- LaHfN2 (space group R-3m): PET-OMAD-S (machine-learned potential) (remark: without LO-TO splitting) ω_max(Γ) 546 cm-1
- hexagonal AlCaPO (space group P6₃mc): DFT-PBEsol (remark: without LO-TO splitting) ω_max(Γ) 779 cm-1
- orthorhombic AlGa₂NP₂ (space group Imm2): DFT-PBEsol (remark: without LO-TO splitting) ω_max(Γ) 526 cm-1
- rhombohedral cesium gold fluoride Cs₂AuF (space group R3̄m): DFT-PBEsol (remark: without LO-TO splitting) ω_max(Γ) 145 cm-1
- trigonal intermetallic Co₂Sn₃ (space group P3̄m1): DFT (LDA) (remark: without LO-TO splitting) ω_max(Γ) 225 cm-1
- monoclinic AgMgSe₂O₆ (space group C2/m), uniaxially strained by -1.2% along [100]: DFT-PBEsol (remark: without LO-TO splitting) ω_max(Γ) 894 cm-1
- tetragonal cupric oxide (CuO) (space group P4₂/mmc), uniaxially strained by -2.4% along [100]: hybrid DFT (HSE06) (remark: without LO-TO splitting) ω_max(Γ) 526 cm-1; vs experiment: unstrained CuO (monoclinic (tenorite), C2/c): highest zone-centre phonon = 625 cm⁻¹ (powder, 300 K, Raman spectroscopy)
- SbS2 (space group C2), on the lattice of AsS2: PET-OMat-S+D3(BJ) (machine-learned potential) (remark: doubtful; without LO-TO splitting) ω_max(Γ) 488 cm-1
- orthorhombic intermetallic LaYCu₂Al₆ (space group Amm2), at the lattice parameters of LaYCu₂In₆: DFT-PBEsol (remark: without LO-TO splitting) ω_max(Γ) 242 cm-1
- LaScNiCu (space group Amm2): DFT-PBEsol (remark: without LO-TO splitting) ω_max(Γ) 198 cm-1
- tetragonal Mg₄NaPAs₂ (space group P4/mmm): PET-MAD-S 1.6+D3(BJ) (machine-learned potential) (remark: without LO-TO splitting) ω_max(Γ) 340 cm-1
- Ba2RuAlO6 (space group Fm-3m), +3% shear strain between [110] and [001]: hybrid DFT (HSE06) (remark: not the ground state; without LO-TO splitting) ω_max(Γ) 750 cm-1
- PdCaF6 (space group R-3): PET-OMAD-S (machine-learned potential) (remark: without LO-TO splitting) ω_max(Γ) 578 cm-1
- tetragonal copper titanium telluride Cu₄TiTe₄ (space group I4̄2m), 2 GPa: DFT (r2SCAN) (remark: without LO-TO splitting) ω_max(Γ) 289 cm-1
- BaSrCa2O2Se2 (space group P3m1), on the lattice of BaSrCa2O2S2: DFT-PBEsol (remark: without LO-TO splitting) ω_max(Γ) 573 cm-1
- monoclinic scandium indium aluminum nitride Sc₂InAl₂N₅ (space group C2/m): DFT (r2SCAN) (remark: without LO-TO splitting) ω_max(Γ) 727 cm-1
- TaAu2 (space group P6/mmm): DFT-PBEsol (remark: without LO-TO splitting) ω_max(Γ) 180 cm-1
- eta-Sn₄Au (space group Ccce), uniaxially strained by +0.8% along [001]: PET-OMat-S (machine-learned potential) (remark: without LO-TO splitting) ω_max(Γ) 128 cm-1
- chalcostibite CuSbS2 (space group Pnma), +1.2% uniaxial strain along [100]: PET-OMat-S (machine-learned potential) (remark: without LO-TO splitting) ω_max(Γ) 327 cm-1; vs experiment: CuSbS2 (orthorhombic chalcostibite, Pnma): highest zone-centre phonon = 332 cm⁻¹ (film, Raman spectroscopy)
- YPd (space group Cmcm): DFT-PBEsol (remark: without LO-TO splitting) ω_max(Γ) 172 cm-1
- InGaPSb (space group Pmm2): N12 (remark: without LO-TO splitting) ω_max(Γ) 316 cm-1
- LiMgPdSn-type CoFeMnSi: MACE-MPA-0 (machine-learned potential) (remark: without LO-TO splitting) ω_max(Γ) 309 cm-1
- cubic magnesium bismuth nitride Mg₆Bi₂N (space group Fm3̄m): WC (remark: without LO-TO splitting) ω_max(Γ) 395 cm-1
- trigonal calcium vanadium zinc fluoride CaVZnF₆ (space group P312), biaxially strained by +3.6% in the (0001) plane, cell otherwise fixed: CAM-B3LYP (remark: without LO-TO splitting) ω_max(Γ) 408 cm-1
- trigonal intermetallic SrLaAg₂Ga₂ (space group P3̄m1), +2.4% strain along the [112̄0] axis, no transverse cell relaxation: hybrid DFT (HSE06) (remark: doubtful: it relaxed to a cell whose proportions differ from the given one's by over 8%; without LO-TO splitting) ω_max(Γ) 150 cm-1
- orthorhombic beryllium mercury cadmium oxide BeHgCdO₃ (space group Imm2): DFT (r2SCAN) (remark: without LO-TO splitting) ω_max(Γ) 704 cm-1
- orthorhombic strontium tantalum nitride Sr₃TaN₃ (space group Cmcm), at the lattice parameters of Ca₃TaN₃: DFT-PBEsol (remark: without LO-TO splitting) ω_max(Γ) 836 cm-1
- trigonal MgZn₂BaSi₂O₈ (space group P3̄): DFT-PBEsol (remark: without LO-TO splitting) ω_max(Γ) 949 cm-1
- tetragonal intermetallic Cd₄Co (space group I4/m): SevenNet-l3i5 (machine-learned potential) (remark: without LO-TO splitting) ω_max(Γ) 172 cm-1
- tetragonal TaLuYAsO₈ (space group I4̄m2): DFT-PBEsol (remark: without LO-TO splitting) ω_max(Γ) 931 cm-1
- rhombohedral SnGe₄Se₄Te (space group R3m), +0.75% (0001) biaxial strain: DFT-PBEsol (remark: without LO-TO splitting) ω_max(Γ) 184 cm-1
- CaLa2Ga3 (space group P4/mmm), +1.2% uniaxial strain along [001]: hybrid DFT (HSE06) (remark: without LO-TO splitting) ω_max(Γ) 175 cm-1